LiSrP [#189], in the unit cell of LiBaP | DFT (PBEsol) | static εr 24.1
Cr3CuN [#221] | DFT (PBEsol) | formation enthalpy -0.16 eV per atom
B1 ZnO | DFT (LDA) | polycrystalline shear modulus in the Voigt-Reuss-Hill approximation 75.23 GPa | Young's modulus E in the Hill approximation 201.6 GPa | c11 285.0 GPa | c12 171.8 GPa | c44 91.04 GPa; vs experiment: ZnO (wurtzite, P63mc): shear modulus = 46.3 GPa (single crystal, 298 K, Hill average from single-crystal constants, ultrasonic pulse), Young's modulus = 124 GPa
ordered Cd0.5Hg0.5S [#115] | Stillinger-Weber (force field) | softest optical mode frequency at q = 0 (negative if unstable) 102.5 cm^-1
HfSiC2 [#156], -2% uniaxial strain parallel to [0001] | MACE-MPA-0 (machine-learned potential) (remark: doubtful: it relaxed to a cell whose proportions differ from the given one's by over 8%) | volume 12.9 A^3/atom
YTaPt2 [#38] | DFT (PBEsol) | DOS near EF (about ±0.2 eV) 0.605 states/eV per atom | avg. Fermi velocity vF 3.441 10⁵ m/s
PbGe2C [P3m1], at 1.5 GPa | DFT (LDA) | volume 18.2 A^3/atom
AuAgCd2 [Fm-3m] | DFT (LDA) (remark: without LO-TO splitting) | highest phonon wavenumber at q = 0 (without LO–TO splitting) 151 cm^-1
rhombohedral BaTiO3 [R3m] | hybrid DFT (HSE06) | theoretical smallest valence-to-conduction band gap at the same k-point 4.153 eV; vs experiment: BaTiO3 (tetragonal, P4mm): smallest direct gap = 3.13 eV (single crystal, 298 K, from k^2 extrapolation, optical absorption edge)
epsilon-FeSi [#198], P = 8 GPa | DFT (PBE) (remark: without LO-TO splitting) | highest phonon wavenumber at q = 0 (without LO–TO splitting) 489 cm^-1; vs experiment: FeSi (cubic B20, P213) at ambient pressure: highest zone-centre phonon = 454 cm⁻¹ (single crystal, 4 K, far-infrared reflectivity)
ZrTi3Si2Ge2 [#6], P = 4 GPa | DFT (LDA) | DOS near EF (about ±0.2 eV) 0.409 states/eV per atom
ordered In0.5Al1.5O3 [#8], -0.75% biaxial strain parallel to (100) | DFT (PBEsol) | lattice parameter a 12.34 angstrom | unit-cell parameter b 3.024 angstrom | unit cell dimension c 5.782 angstrom | volumetric mass density 4.603 g/cc | mean nearest-neighbour distance 1.818 angstrom | shortest Al–X distance (X in the first shell) 1.748 angstrom
AlPS4 [#112], (001) plane strained biaxially by +3%, remaining dimensions unchanged | PBE+D3(BJ) | strain energy per atom 9.286 meV/atom | average in-plane stress (σxx + σyy)/2 (tensile > 0) 2.031 GPa
MgZrTa2O8 [#3] | DFT (PBE) (remark: doubtful: it includes the strain energy of another functional's geometry) | formation enthalpy -3.02 eV per atom
GeSc2SeTe3, 2D form | DFT (PBE) (remark: doubtful) | workfunction 4.85 eV
TiTaCu2 [#47] | WC | DOS near EF (about ±0.2 eV) 0.921 states/eV per atom | avg. Fermi velocity vF 4.032 10⁵ m/s
fluorite-type ScH2, (001) plane strained biaxially by +3%, remaining dimensions unchanged | DFT (PBEsol) (remark: without LO-TO splitting) | highest phonon wavenumber at q = 0 (without LO–TO splitting) 1150 cm^-1
PbSnO2 [#36], P = 1.5 GPa | r2SCAN+rVV10 | volume 17.2 A^3/atom
NaCrO2 [#12] | RPBE | magnetization M 0.00 Bohr magnetons per atom
B2 PtMn [#221], P = 10 GPa | DFT (PBEsol) | volume 13.9 A^3/atom; vs experiment: PtMn (P4/mmm) at ambient pressure: volume = 14.66 Å³/atom (diffraction)
K2ZrMoO6 [#123], P = 8 GPa | SCAN | DOS near EF (about ±0.2 eV) 0.108 states/eV per atom
CdZn2HgSe2Te2 [#35], sheared by +6.75% between the [010] and [100] axes | DFT (PBE) | strain energy per atom 4.679 meV/atom | shear component of the stress tensor 0.748 GPa
InGa2P3 [P3m1], -2.4% biaxial strain in the (11-20) plane | GFN1-xTB (tight binding) (remark: without LO-TO splitting) | highest phonon wavenumber at q = 0 (without LO–TO splitting) 380 cm^-1
KMgNiO6I [#149], (0001) plane strained biaxially by +3.6%, remaining dimensions unchanged | mBJ | magnetization M 0.20 Bohr magnetons per atom
Mg4Zr2SnSiN8 [#1] | SevenNet-0+D3(BJ) (machine-learned potential) | polycrystalline shear modulus in the Voigt-Reuss-Hill approximation 52.34 GPa | Young's modulus E in the Hill approximation 138.9 GPa | polycrystalline Poisson's ratio ν (Hill average) 0.327 | isotropic aggregate VP 6.934 km/s | isotropic aggregate VS 3.514 km/s | Debye temperature derived from elastic moduli 496.4 K
half-Heusler MnPdSb [#216] | DFT (PBE) | magnetization M 1.36 Bohr magnetons per atom; vs experiment: saturation moment per atom = 1.32 μB (C1b)
Ta4CoP [#124] | DFT (PBE) | volume 15.7 A^3/atom
Hf3Nb3Al2C4 [#164], -1.5% uniaxial strain parallel to [0001] | DFT (PBE) | DOS near EF (about ±0.4 eV) 0.323 states/eV per atom | strain energy per atom 2.944 meV/atom | longitudinal stress in uniaxial tension (+) or compression (−) -3.999 GPa
WSeTe [#187] | rev-vdW-DF2 | theoretical E_gap 0.65 eV
Mn2PdCo [#47] | DFT (LDA) (remark: not the ground state; doubtful) | DOS near EF (about ±0.2 eV) 1.577 states/eV per atom
Ga2AlBN4 [#6], -2% biaxial strain parallel to (001) | DFT (LDA) | strain energy per atom 11.88 meV/atom | average in-plane stress (σxx + σyy)/2 (tensile > 0) -10.29 GPa
Gd2Zn6Si3 [#189] | PBE+U | formation enthalpy -0.37 eV per atom